Simulation summary

- MoV3S4Se4 (P3m1): rev-vdW-DF2 total magnetic moment per atom 0.02 μB/atom
- GeSiO4 (Cc): r2SCAN meta-GGA mass per unit volume 2.476 g/cm3, average nearest-neighbor distance ⟨d_NN⟩ 1.655 Å, cell length a 9.822 Å, lattice parameter b 10.41 Å, unit-cell edge length c 9.750 Å, interaxial angle β in the conventional cell 117.6 degrees
- In4GaAlN3As3 (Cm), at 10 GPa: HSE06 hybrid DFT computed electronic band gap 0.00 eV
- LiCuBi2O2S2 (P-4m2): HSE06+D3(BJ) computed E_g (direct) 1.764 eV
- UCo3 (R-3m): DFT (PBEsol) cell length a 4.712 Å, unit-cell edge length c 23.71 Å, mass per unit volume 13.60 g/cm3, average nearest-neighbor distance ⟨d_NN⟩ 2.453 Å, shortest U nearest-neighbour distance 2.720 Å, longest U–neighbour distance in the first coordination sphere 3.330 Å; vs measured: a = 4.849, c = 24.317 Å (PuNi3 type, X-ray diffraction)
- Zr5Ni2Ag (P-4m2): SevenNet-0 (machine-learned potential) heat of formation -0.08 eV per atom
- CoPdSi (P4/nmm): DFT (PBEsol) D(E) averaged from about 0.2 eV below to about 0.2 eV above E_F 0.506 states/eV per atom
- red copper oxide (Imma): r2SCAN meta-GGA average volume per atom 13.0 Å³/atom; vs measured: Cu2O (Pn-3m): volume = 12.96 Å³/atom (diffraction)
- Mn2Pt3Au3 (Pmmm): HSE06 hybrid DFT total magnetic moment per atom 1.19 μB/atom
- Ag3Au3In2 (C2): r2SCAN meta-GGA computed electronic band gap 0.00 eV
- LiLa2O3H (Immm): HSE06+BSE (remark: doubtful) E_B of the lowest-lying direct exciton 0.410 eV, 589 nm refractive index with excitonic contributions included 2.255
- Rb2CdSnTe4 (I-42m): r2SCAN meta-GGA heat of formation -0.80 eV per atom
- C2H7N3S2 (P-1): rVV10 average volume per atom 9.8 Å³/atom
- TiMnRh2 (Pmmm): DFT (PBEsol) average volume per atom 13.8 Å³/atom
- L12 TiPt3, -0.5% [001] uniaxial strain: DFT (PBEsol) (remark: doubtful) D(E) averaged from about 0.2 eV below to about 0.2 eV above E_F 0.453 states/eV per atom
- Hf2W2N3 (Imm2), -1% biaxial strain in the (010) plane: r2SCAN meta-GGA cell length a 4.331 Å, lattice parameter b 4.424 Å, unit-cell edge length c 8.594 Å, mass per unit volume 15.46 g/cm3, average nearest-neighbor distance ⟨d_NN⟩ 2.151 Å, shortest W nearest-neighbour distance 2.125 Å
- Nb3Ru2Mo3 (Immm): HSE06 hybrid DFT computed electronic band gap 0.00 eV
- Ba2Mg4NiPt (Pm): DFT (PBEsol) average volume per atom 25.2 Å³/atom
- Ni3Pd2CuSn2 (Pm), on the lattice of Ni3Au2CuSn2: r2SCAN meta-GGA D(E) averaged from about 0.2 eV below to about 0.2 eV above E_F 0.583 states/eV per atom
- Au3PTe2S2 (Pc): PBE0 computed E_g (direct) 1.774 eV
- Zn4MnSe4Te (I-4): PET-OMat-S (machine-learned potential) Hill shear modulus 21.26 GPa, aggregate Young's modulus Y (VRH) 56.04 GPa, C11 74.99 GPa, C12 36.94 GPa, C13 42.52 GPa, C33 68.42 GPa
- ZnVPO6 (Cm): MACE-MPA-0 (machine-learned potential) average volume per atom 12.4 Å³/atom
- CuInGeS4 (I-4): HSE06 hybrid DFT computed E_g (direct) 2.548 eV
- URhAl (P-62m), +2.25% uniaxial strain along [0001]: DFT (PBEsol) avg. transverse strain ε_T -0.978 %
- FeCuSe3 (R-3): r2SCAN meta-GGA D(E) averaged from about 0.2 eV below to about 0.2 eV above E_F 0.680 states/eV per atom, maximum site-projected spin moment 1.890 μB
- Mn2CoCd (F-43m): HSE12 (remark: not the ground state) maximum site-projected spin moment 4.228 μB
- Mg3MoN3 (Cmcm): DFT (PBEsol) D(E) averaged from about 0.4 eV below to about 0.4 eV above E_F 0.131 states/eV per atom
- Hf4PbSe8Te2 (P3m1): HSE06 hybrid DFT computed electronic band gap 0.00 eV
- Au2In3Sb2 (Fmm2): DFT (PBEsol) mass per unit volume 10.20 g/cm3, average nearest-neighbor distance ⟨d_NN⟩ 2.926 Å, cell length a 4.458 Å, lattice parameter b 4.944 Å, unit-cell edge length c 29.01 Å, first-shell ⟨d⟩ at the Sb site 3.311 Å
- EuCo4P3 (P4/mmm), fixed EuCu4P3 cell: r2SCAN meta-GGA total magnetic moment per atom 1.13 μB/atom
- zirconium disulphide (R-3m): SCAN+rVV10 average volume per atom 23.4 Å³/atom
- PbHg4S3Se2 (Imm2): HSE06 hybrid DFT (remark: doubtful) orientationally averaged effective hole mass (harmonic average) 0.237 m_0